{"formula": "Si3Ge2Sn", "sg": "I-4m2", "case": "at p = 2 GPa", "xc": "r2SCAN", "mean atomic volume [Å3/atom]": 22.5}
{"formula": "NaScS2", "sg": "R3m", "xc": "PBEsol", "C13 [GPa]": 24.20, "C33 [GPa]": 102.2, "C44 [GPa]": 17.54, "νH": 0.275, "polycrystalline P-wave velocity [km s⁻¹]": 5.861, "aggregate shear-wave velocity VS [km s⁻¹]": 3.265}
{"formula": "Y2BiO2", "sg": "I4/mmm", "case": "under uniaxial strain of +4.5% in the [100] direction, other dimensions fixed", "xc": "r2SCAN", "remark": "doubtful", "strain energy per atom [meV per atom]": 15.46}
{"formula": "B1 CrC", "case": "ε_biax = +1.6% in the (110) plane, all other strains zero", "xc": "optB88-vdW", "net magnetization [μB/atom]": 0.78}
{"formula": "Y5InN6", "sg": "P2/m", "case": "+0.8% biaxial strain in the (010) plane", "xc": "PET-OMat-S (machine-learned potential)", "mean atomic volume [Å3/atom]": 14.6}
{"formula": "Ga2AlNP2", "sg": "P3m1", "case": "under biaxial strain of +2% in the (0001) plane", "xc": "PBEsol", "calculated energy band gap [eV]": 0.00}
{"formula": "AlZn3", "sg": "R-3m", "case": "-1.5% biaxial strain in the (0001) plane", "xc": "PET-OMat-S (machine-learned potential)", "mean atomic volume [Å3/atom]": 15.4}
{"formula": "ordered BaAl0.5Ga1.5O4", "sg": "P1", "xc": "r2SCAN", "ΘD (elastic) [K]": 365.6}
{"formula": "MgAu2S4", "sg": "I41/a", "xc": "r2SCAN", "remark": "doubtful: two programs disagree under PBEsol", "directionally averaged hole effective mass (harmonic mean) [m₀]": 1.067}
{"formula": "ZnLaSn", "sg": "P4/nmm", "case": "lattice fixed to that of MgLaSn", "xc": "PBEsol", "ρλ product along [001] [10⁻¹⁶ Ω m²]": 29.67}
{"formula": "VTiCN", "sg": "R3m", "case": "at p = 7.5 GPa", "xc": "r2SCAN", "mean atomic volume [Å3/atom]": 9.0}
{"formula": "MgScTi", "sg": "P4/nmm", "xc": "r2SCAN", "mean atomic volume [Å3/atom]": 21.1}
{"formula": "In5GaAs2Sb4", "sg": "C2", "xc": "PBEsol", "Hill shear modulus [GPa]": 22.98, "aggregate Young's modulus Y (VRH) [GPa]": 59.37, "νH": 0.292, "hardness (Vickers, empirical estimate) [GPa]": 3.469, "polycrystalline P-wave velocity [km s⁻¹]": 3.717, "aggregate shear-wave velocity VS [km s⁻¹]": 2.015}
{"formula": "moganite (SiO2)", "sg": "C2/c", "case": "ε_biax = +1.5% in the (010) plane, all other strains zero", "xc": "PBEsol", "calculated minimum direct energy gap [eV]": 5.821, "observed": "unstrained SiO2 (P42/mnm): optical gap 8.75 eV (single crystal, 290 K, optical absorption threshold)"}
{"formula": "CoIr3Sb4TeSe3", "sg": "R3", "xc": "optB88-vdW+U", "directionally averaged hole effective mass (harmonic mean) [m₀]": 0.394}
{"formula": "VS2", "sg": "R3m", "xc": "r2SCAN+D3(BJ)", "net magnetization [μB/atom]": 0.32}
{"formula": "B3AlN3As", "sg": "Amm2", "case": "at p = 1.5 GPa", "xc": "AM05", "mean atomic volume [Å3/atom]": 8.9}
{"formula": "Cu2CdGeS3Te", "sg": "Cm", "xc": "PET-OMat-S (machine-learned potential)", "Hill shear modulus [GPa]": 24.29, "aggregate Young's modulus Y (VRH) [GPa]": 64.24, "νH": 0.322, "polycrystalline P-wave velocity [km s⁻¹]": 4.310, "aggregate shear-wave velocity VS [km s⁻¹]": 2.208, "ΘD (elastic) [K]": 261.5}
{"formula": "θ-MnN", "sg": "I4/mmm", "case": "ε_biax = +2.4% in the (001) plane, all other strains zero", "xc": "HSE06", "calculated energy band gap [eV]": 0.00}
{"formula": "MgFe2O3", "sg": "C2/m", "xc": "PBEsol", "remark": "not the ground state", "density of states N(E) averaged over approximately EF ± 0.4 eV [states/eV per atom]": 0.585, "maximum site-projected spin moment [μ_B]": 3.311}
{"formula": "VW3CN3", "sg": "Amm2", "case": "lattice fixed to that of NbW3CN3", "xc": "PBEsol+DMFT", "maximum long-time d-shell magnetic moment in the paramagnetic phase [μ_B]": 0.172, "largest instantaneous d-shell moment m_inst [μ_B]": 1.741, "QP mass enhancement": 1.101}
{"formula": "BaAuInGa2", "sg": "Imm2", "xc": "HSE06", "remark": "doubtful: it includes the strain energy of another functional's geometry", "E_form [eV atom⁻¹]": -0.54}
{"formula": "Gd3Pd2Rh4In3", "sg": "Imm2", "xc": "PBEsol", "remark": "doubtful: the cell and its end members may not have kept one structure", "enthalpy of mixing ΔH_mix from the Fm-3m end members GdPd2In and GdRh2In [meV per atom]": 25.00}
{"formula": "MoPt3Al2", "sg": "P4/mmm", "case": "lattice fixed to that of MoRu3Al2", "xc": "r2SCAN", "remark": "without LO-TO splitting", "top zone-centre optical mode [cm-1]": 372}
{"formula": "TiSnS4", "sg": "P-3m1", "case": "+2.25% biaxial strain in the (0001) plane, other dimensions held", "xc": "SOGGA11-X", "calculated energy band gap [eV]": 3.01}
{"formula": "ordered Cd0.5Hg0.25Zn0.25S", "sg": "R3m", "case": "+2% [1-100] uniaxial strain", "xc": "PBEsol", "strain energy per atom [meV per atom]": 1.561, "tension-positive uniaxial stress [GPa]": 1.087}
{"formula": "Pt2AsTe", "sg": "P-6m2", "xc": "mBEEF", "density of states N(E) averaged over approximately EF ± 0.2 eV [states/eV per atom]": 0.604, "⟨vF⟩ [10⁵ m/s]": 5.504}
{"formula": "anti-CdI2-type Ti2O", "sg": "P-3m1", "xc": "LDA", "mean atomic volume [Å3/atom]": 11.6}
{"formula": "Au3GeBi2", "sg": "I4/mmm", "xc": "PBEsol", "E_form [eV atom⁻¹]": 0.06}
{"formula": "H2SO4", "sg": "C2/c", "case": "at 6 GPa", "xc": "r2SCAN+D3(BJ)", "lowest zone-center optical phonon frequency (negative if imaginary) [cm-1]": 44.47}
{"formula": "Ti4MoAl", "sg": "P4/mmm", "case": "on the lattice of V4MoAl", "xc": "HISS", "calculated energy band gap [eV]": 0.00}
{"formula": "Ag2InSnSb2", "sg": "R3m", "xc": "HSE06", "lowest zone-center optical phonon frequency (negative if imaginary) [cm-1]": 31.94}